Simulation summary

We ran rev-vdW-DF2 on rubidium iron molybdate (RbFeMo2O8) in P-3m1, trigonal (remark: in its own antiferromagnetic order) and found that its net spin moment is 0.00 μB/atom.
When almandine (Al2Fe3Si3O12) is calculated with BLYP, the net spin moment is 0.20 μB/atom.
We ran HSE06 on HfMo2 in Fd-3m and found that its net spin moment is 0.08 μB/atom.
When D03 GaFe3 is calculated with vdW-DF3-opt2, the net spin moment is 1.49 μB/atom.
We ran r²SCAN+U+rVV10 on molybdenum(III) bromide (MoBr3) in Pmmn, orthorhombic (remark: in its own antiferromagnetic order) and found that its net spin moment is 0.00 μB/atom.
We ran r²SCAN0 on Mn2BaSb2 in I4/mmm, tetragonal (remark: in its own antiferromagnetic order) and found that its net spin moment is 0.00 μB/atom.
We ran B3LYP on nickelous oxide (NiO) in Fm-3m, cubic (remark: in its own antiferromagnetic order) and found that its net spin moment is 0.00 μB/atom.
We ran PBE+D3 on MoCeO4Cl in Pc, monoclinic (remark: in its own antiferromagnetic order) and found that its net spin moment is 0.00 μB/atom.
When rutile FeF2 in P42/mnm is calculated with PBE+D3 (remark: D3 may have made this false; in its own antiferromagnetic order), the net spin moment is 0.00 μB/atom. In experiments on FeF2 (amorphous), the saturation moment per atom is 1.3 μB (film, approximate; saturated at high field, below 21 K, magnetization).
We ran optB88-vdW on EuIr2Si2 in I4/mmm and found that its net spin moment is 1.35 μB/atom.
When InMnNi2 in Fm-3m, cubic is calculated with revPBE, the net spin moment is 1.08 μB/atom. Experimentally, it has a saturation moment per atom of 1.1 μB.
We ran HSE06+D3 on Mn2Al3Si3O14H3 in P2_1/m, monoclinic (remark: D3 may have made this false; in its own antiferromagnetic order) and found that its net spin moment is 0.00 μB/atom.
When europium hexaboride (EuB6) in Pm-3m, cubic is calculated with r²SCAN, the net spin moment is 0.98 μB/atom. Experiment gives EuB6 (Pm-3m) a net moment of 1 μB/atom.
When CdYb2S4 thiospinel is calculated with vdW-DF2 (remark: in its own antiferromagnetic order), the net spin moment is 0.00 μB/atom.
We ran revPBE+D3 on Heusler AlVMn2 and found that its net spin moment is 0.50 μB/atom. When AlVMn2 (Fm-3m) is measured, the saturation moment per atom is 0.455 μB (L2_1).
When cerium dialuminide (CeAl2) in Fd-3m, cubic is calculated with PBE+D3, the net spin moment is 0.28 μB/atom.
When iron(III) oxychloride (FeOCl) in Pmmn, orthorhombic is calculated with rVV10 (remark: in its own antiferromagnetic order), the net spin moment is 0.00 μB/atom.
When Co2B in I4/mcm is calculated with MS2, the net spin moment is 0.84 μB/atom. Experiment gives it a saturation moment per atom of 0.507 μB (printed per 3d atom).
We ran r²SCAN+D4 on tetragonal Nb5Ge3 and found that its net spin moment is 0.00 μB/atom.
We ran r²SCAN+rVV10 on ScGdS3 in Pnma, orthorhombic (remark: in its own antiferromagnetic order) and found that its net spin moment is 0.00 μB/atom.
We ran AM05 on Fe2P in P-62m (remark: in its own antiferromagnetic order) and found that its net spin moment is 0.00 μB/atom. Measurements on it find a net moment of 0.98 μB/atom (by magnetisation measurements, on a single crystal).
We ran PBE+U on cubic perovskite KMnF3 in Pm-3m (remark: in its own antiferromagnetic order) and found that its net spin moment is 0.00 μB/atom.
When beta-pyrochlore Os2KO6 is calculated with PBE, the net spin moment is 0.00 μB/atom.
We ran vdW-DF3-opt2 on CdCl2-type CoCl2 in R-3m (remark: in its own antiferromagnetic order) and found that its net spin moment is 0.00 μB/atom.